First-principles data

MgTa in Pm-3m was studied in MACE-MPA-0 (machine-learned potential) (remark: doubtful: the cell is unstable against strain in DFT), where its C<sub>11</sub> equals 69.28 GPa, its C<sub>12</sub> equals 122.2 GPa and its C<sub>44</sub> equals 97.31 GPa.
Within PBE, Al<sub>4</sub>CuInS<sub>8</sub> in R3m is found to have a lattice parameter a of 7.174 angstrom, a unit-cell parameter c of 17.78 angstrom, a density ρ of 3.411 g cm⁻³, an average nearest-neighbor distance of 2.345 angstrom, a smallest first-neighbour distance of aluminum of 2.319 angstrom and a distance from aluminum to the furthest atom in its first coordination sphere of 2.561 angstrom.
Within PET-MAD-S 1.6+D3(BJ) (machine-learned potential), In8Te3Se3S2 in Pm (remark: without LO-TO splitting) is found to have a maximum zone-center phonon frequency (no LO-TO splitting) of 285 1/cm.
Within PBE, TaZn2 in P63/mmc (-1% biaxial strain in the (0001) plane) (remark: doubtful) is found to have a DOS within ~0.4 eV of E<sub>F</sub> of 0.507 states/eV per atom.
Within LDA, AlIn<sub>2</sub>N<sub>4</sub>Y in I4/mmm (remark: doubtful: the gap is so narrow that the bands may be crossed or inverted) is found to have a calculated band gap E<sub>g</sub> of 0.1 eV.
Within rigid-ion Morse (force field), O<sub>6</sub>SnSr<sub>2</sub>Ti in I4/m (+1.6% uniaxial strain parallel to [100]) (remark: doubtful: this method may have relaxed the cell to another structure than the given one) is found to have a lowest q = 0 optical phonon frequency ν<sub>opt</sub> (minus sign if imaginary) of 18.02 1/cm.
AgLiO in P4/mmm was studied in PBEsol, where its DOS within ~0.2 eV of E<sub>F</sub> equals 0.121 states/eV per atom, its Voigt–Reuss–Hill shear modulus equals 37.72 GPa, its E<sub>Hill</sub> equals 98.79 GPa, its C<sub>11</sub> equals 152.8 GPa, its C<sub>12</sub> equals 12.92 GPa and its C<sub>13</sub> equals 39.30 GPa.
Within PET-OMat-S (machine-learned potential), ZnCr2O4 in I41/amd (remark: doubtful; without LO-TO splitting) is found to have a maximum zone-center phonon frequency (no LO-TO splitting) of 647 1/cm. Experimentally, ZnCr2O4 (cubic spinel, Fd-3m) has a highest zone-centre phonon of 688 cm⁻¹ (single crystal, 300 K, Raman scattering).
Within HSE06, S<sub>6</sub>SeSn<sub>4</sub>Te in P3m1 is found to have a calculated band gap E<sub>g</sub> of 0.0 eV.
L12 AuCu3 in Pm-3m was studied in PBEsol, where its DOS within ~0.2 eV of E<sub>F</sub> equals 0.293 states/eV per atom and its average electron speed at the Fermi level equals 8.556 10⁵ m/s.
β-N<sub>4</sub>Si<sub>3</sub> in P6<sub>3</sub>/m was studied in RPBE, where its m<sub>e</sub>* equals 0.51 mₑ. In experiments on N4Si3 (amorphous), the electron mass is 0.5 m_e (film, approximate value).
Within PBEsol, Al<sub>2</sub>LaO<sub>6</sub>Sc in Imm2 ((010) in-plane biaxial strain of +4.5%, no out-of-plane cell relaxation) is found to have an average nearest-neighbor distance of 2.003 angstrom, a smallest first-neighbour distance of scandium of 2.170 angstrom and a distance from scandium to the furthest atom in its first coordination sphere of 2.292 angstrom.
Within MACE-MPA-0 (machine-learned potential), O<sub>4</sub>SiTi in C2 (+4.5% uniaxial strain parallel to [001]) is found to have a volume per atom of 19 Å3/atom.
CdSnTe<sub>2</sub> in Cmmm (sheared by +1.5% between the [010] and [001] axes) was studied in SevenNet-l3i5 (machine-learned potential), where its E<sub>strained</sub> − E<sub>unstrained</sub> equals 0.300 meV atom⁻¹ and its shear stress equals 0.209 GPa.
CrSi<sub>2</sub> in I4/mmm was studied in MACE-MPA-0 (machine-learned potential), where its Voigt–Reuss–Hill shear modulus equals 144.6 GPa, its E<sub>Hill</sub> equals 352.3 GPa, its ΔE relative to P6422 equals -5.35 meV atom⁻¹, its Voigt-Reuss-Hill Poisson ratio ν<sub>VRH</sub> equals 0.218, its isotropic aggregate V<sub>P</sub> equals 8.907 km s⁻¹ and its v<sub>t</sub> (polycrystal) equals 5.349 km s⁻¹. In the lab, CrSi2 (P6222) shows a shear modulus of 153.3 GPa (single crystal), a Young's modulus of 354.6 GPa and a Poisson's ratio of 0.16 (single crystal).
Within PBEsol, HfZrTiN3 in P3m1 (+1.2% biaxial strain in the (0001) plane) is found to have a DOS within ~0.2 eV of E<sub>F</sub> of 0.345 states/eV per atom, an E<sub>strained</sub> − E<sub>unstrained</sub> of 4.418 meV atom⁻¹ and an average in-plane stress (σ<sub>xx</sub> + σ<sub>yy</sub>)/2 (tensile > 0) of 5.534 GPa.
Cu in Fm-3m was studied in PBEsol, where its bulk elastic modulus equals 166 GPa. Experiment gives it a bulk modulus of 138 GPa (293 K, 99.9% purity).
BaTe<sub>3</sub>Ti in P6<sub>3</sub>/mmc was studied in r2SCAN, where its volume per atom equals 33 Å3/atom.
Within PBE, AuCu<sub>2</sub>Sn in F-43m is found to have a lowest q = 0 optical phonon frequency ν<sub>opt</sub> (minus sign if imaginary) of 104.1 1/cm.
ScAlB2N4 in P1 (P1 order with 67% unlike pairs) was studied in MACE-MPA-0 (machine-learned potential), where its Voigt–Reuss–Hill shear modulus equals 49.34 GPa, its E<sub>Hill</sub> equals 131.3 GPa, its highest Γ-point phonon frequency of the simulation cell equals 1180 1/cm, its Voigt-Reuss-Hill Poisson ratio ν<sub>VRH</sub> equals 0.330, its isotropic aggregate V<sub>P</sub> equals 8.336 km s⁻¹ and its v<sub>t</sub> (polycrystal) equals 4.197 km s⁻¹.
C<sub>3</sub>Si<sub>2</sub> in R3m (under 9 GPa pressure) was studied in PBEsol, where its volume per atom equals 9 Å3/atom.
ordered Ta<sub>0.5</sub>Nb<sub>0.5</sub>N in P-6m2 was studied in PBEsol (remark: without LO-TO splitting), where its maximum zone-center phonon frequency (no LO-TO splitting) equals 663 1/cm.
Co<sub>4</sub>Nb<sub>2</sub>TaTi in Amm2 (using the TiTaNb<sub>2</sub>Ru<sub>4</sub> cell parameters) was studied in r2SCAN, where its net magnetization equals 0.7 μB per atom.
Within SCAN, KLaO<sub>6</sub>Zr<sub>2</sub> in P4/mmm (remark: doubtful: it includes the strain energy of another functional's geometry) is found to have an E<sub>f</sub> of -3.6 eV/atom.